At the DFT (PBE) level, OsFe3B4 (space group Pm) shows a net spin moment of 0.55 Bohr magnetons per atom.
According to DFT (PBE), the (100) surface plane of ruthenium cobalt silicide (RuCoSi2) (space group P2_1) (4.6 Å thick film) has a net spin moment of 0.13 Bohr magnetons per atom.
At the vdW-DF level, rutile VO2 (space group P42/mnm) shows a net spin moment of 0.33 Bohr magnetons per atom.
According to DFT (r2SCAN), the (010) surface plane of titanium vanadium oxide (TiVO4) (space group Cmmm) (6.6 Å thick film) has a net spin moment of 0.17 Bohr magnetons per atom.
According to DFT (PBEsol), the (11-20) surface plane of chromium iron telluride (CrFeTe2) (space group P-3m1) (4.0 Å thick film) has a net spin moment of 1.23 Bohr magnetons per atom.
At the RPBE level, a (110) film of W (about 11 Å thick, with Ti for the outermost W) shows a net spin moment of 0.18 Bohr magnetons per atom.
At the DFT (LDA) level, the (11-20) surface of CrMo3C2N2 (space group P-3m1) (4.2 Å film) shows a net spin moment of 0.07 Bohr magnetons per atom.
At the DFT (LDA) level, vanadium tin selenide (VSnSe4) (space group P2/m) shows a net spin moment of 0.11 Bohr magnetons per atom.
At the WC level, the (010) surface plane of titanium chromium oxide (TiCrO4) (space group Cmmm) (9.7 Å thick film) shows a net spin moment of 0.33 Bohr magnetons per atom.
According to DFT (PBEsol), the (11-20) surface plane of CoPd intermetallic (space group P-6m2) (4.0 Å thick film) has a net spin moment of 1.15 Bohr magnetons per atom.
According to DFT (PBEsol), the (0001) surface of C40 VSi2 (space group P6422) (12.6 Å film) has a net spin moment of 0.14 Bohr magnetons per atom.
According to revPBE, Ir3PtAg4 intermetallic (space group P-6m2) has a net spin moment of 0.14 Bohr magnetons per atom.
At the DFT (r2SCAN) level, a free-standing 2D crystal of Cl4 Cr3 In1 O4 shows a net spin moment of 0.75 Bohr magnetons per atom.
According to DFT (PBEsol), Gd3InN (space group Pm-3m) has a net spin moment of 4.26 Bohr magnetons per atom.
According to DFT (PBE), iron chloride (FeCl2) (space group P4_2/mnm) (remark: not the ground state) has a net spin moment of 1.33 Bohr magnetons per atom. Measurements on FeCl2 (R-3m) find a saturation moment per atom of 1.467 μB (single crystal, in a saturating field, 4.2 K, saturation magnetisation above the metamagnetic transition).
According to optB88-vdW, the (010) surface of CrTiHfN3 (space group Imm2) (4.3 Å film) has a net spin moment of 0.50 Bohr magnetons per atom.
At the DFT (LDA) level, chromium nickel antimonide (Cr3NiSb4) (space group P-3m1) shows a net spin moment of 1.02 Bohr magnetons per atom.
At the DFT (LDA) level, Fe2NiNO (space group I4mm) shows a net spin moment of 1.35 Bohr magnetons per atom.
According to DFT (PBE), the (11-20) surface plane of RhCo intermetallic (space group R-3m) (7.9 Å thick film) has a net spin moment of 1.27 Bohr magnetons per atom.
According to DFT (PBE), TiTaRuCo intermetallic (space group P4mm) has a net spin moment of 0.39 Bohr magnetons per atom.
At the DFT (PBE) level, the (111) surface plane of L12 Ni3Fe (8.2 Å thick film) shows a net spin moment of 1.21 Bohr magnetons per atom.
According to DFT (PBE), lithium vanadium aluminum oxide (Li2VAlO4) (space group Pmmn) has a net spin moment of 0.25 Bohr magnetons per atom.
At the DFT (PBE) level, Cu1 Li2 Mo1 O8 W1 (space group P1) shows a net spin moment of 0.08 Bohr magnetons per atom.
According to rev-vdW-DF2, a free-standing 2D crystal of BiI3-type FeCl3 (number of layers: 3) (remark: not the ground state) has a net spin moment of 1.25 Bohr magnetons per atom.